DFT results

| Formula | Symmetry | Case | lab value | Theory | Remark | Result |
|---|---|---|---|---|---|---|
| ordered PtGe<sub>0.5</sub>Si<sub>0.5</sub> | Pmc2<sub>1</sub>, #26 | - | - | PBEsol | - | cell volume per atom 15.6 Å^3/atom |
| hcp Ag | - | - | volume = 17.81 Å³/atom (diffraction) | PBE | - | cell volume per atom 17.9 Å^3/atom |
| anti-K2NiF4-type Bi<sub>2</sub>Ca<sub>4</sub>O | - | - | - | r2SCAN | - | electron effective mass m* 0.24 m_e |
| Ag<sub>3</sub>LiO<sub>2</sub> | Ibam, #72 | neutral Li-site vacancy, pure-element reservoirs, 24-atom supercell | - | PET-MAD-S 1.6 (machine-learned potential) | - | formation energy E<sub>f</sub> 3.59 eV |
| LiOH | P4/nmm, #129 | 2D slab, 4L | - | r2SCAN+D3(BJ) | - | electron affinity 0.60 eV |
| ThSc3As4 | Pm-3m | neutral Sc-on-Th antisite, 32-atom cell | - | PBEsol | - | DOS within ~0.4 eV of E<sub>F</sub> 0.262 states/eV per atom |
| Ag2BrCl | P4/mmm | - | - | GFN1-xTB (tight binding) | - | Voigt–Reuss–Hill shear modulus 8.76 GPa; polycrystalline Young's modulus (Hill) 24.99 GPa; mixing enthalpy with respect to Fm-3m AgBr and Fm-3m AgCl -3.246 meV atom⁻¹; Poisson's ratio (Voigt–Reuss–Hill average) 0.426; longitudinal sound velocity v<sub>l</sub> (polycrystalline) 3.409 km s⁻¹; transverse sound velocity v<sub>t</sub> of the polycrystalline aggregate 1.225 km s⁻¹ |
| Cd3ZnSe2Te2 | Cm | (010) surface, 11.1 Å film | - | PBE | - | computed E<sub>g</sub> (direct) 1.263 eV |
| HfSSe | - | neutral Se vacancy in a sheet, 36-atom cell | - | PBEsol | - | vacuum work function 4.87 eV |
| FeSnAs | Pmn21 | (100) surface, 7.5 Å film | - | revPBE | doubtful | surface energy σ 0.95 J m⁻² |
| AlGaInAs<sub>3</sub>(11-20) slab | P3m1, #156 | 6.2-Å-thick slab | - | PBE | - | surface energy σ 0.56 J m⁻² |
| Ti<sub>2</sub>WNbO<sub>8</sub> | Pm, #6 | neutral Ti-site vacancy (site 1 of 2), pure-element reservoirs, 24-atom supercell | - | LDA | - | formation energy E<sub>f</sub> 5.97 eV |
| monoclinic InSe | - | 2D slab, 1L nanosheet | - | LDA | - | electron effective mass m* 0.31 m_e |
| ordered Zr<sub>0.5</sub>Hf<sub>0.5</sub>Si | P2<sub>1</sub>/m, #11 | In atom occupying a Si lattice site (next to 3 Hf, 2 Si and 4 Zr), site fraction 1/16 | - | LDA | doubtful: it includes the strain energy of another functional's geometry | substitutional energy 2.05 eV |
| CoIrSi<sub>2</sub>(001) slab | P2<sub>1</sub>, #4 | 13.7-Å-thick slab | - | PBE | - | vacuum work function 4.64 eV |
| anti-Th3P4-type La<sub>4</sub>Sb<sub>3</sub> | - | neutral B interstitial defect, periodic cell with 28 atoms | - | WC | - | DOS within ~0.4 eV of E<sub>F</sub> 0.788 states/eV per atom |